Calculated properties

Crystal & Symmetry & System & Functional & V/N [Å³/atom] & lab value \\
\hline
SrLaAg2Si2 & Pmma & - & DFT (r2SCAN) & 24.4 & - \\
chalcopyrite AgAlTe$_{2}$ & - & (100) plane strained biaxially by +3% & PET-MAD-S 1.6+D3(BJ) (machine-learned potential) & 30.6 & unstrained AgAlTe2 (I-42d): volume 29.31 Å³/atom (diffraction) \\
C$_{8}$H$_{10}$P$_{2}$ & P2$_{1}$/c & under an applied pressure of 2 GPa & r²SCAN+D3(BJ) & 9.3 & - \\
AgCdAlTe$_{3}$ & Cm & - & hybrid DFT (HSE06) & 32.3 & - \\
Rb$_{2}$K$_{2}$ZnBi$_{2}$ & R$\bar{3}$m & - & hybrid DFT (HSE06) & 48.0 & - \\
MnCu$_{4}$S$_{5}$ & I$\bar{4}$ & - & MACE-MPA-0 (machine-learned potential) & 18.0 & - \\
Ag12In3Bi & Im-3m & - & DFT (PBEsol) & 18.2 & - \\
AuZn$_{8}$ & I4/mmm & - & PET-MAD-S 1.6 (machine-learned potential) & 14.6 & - \\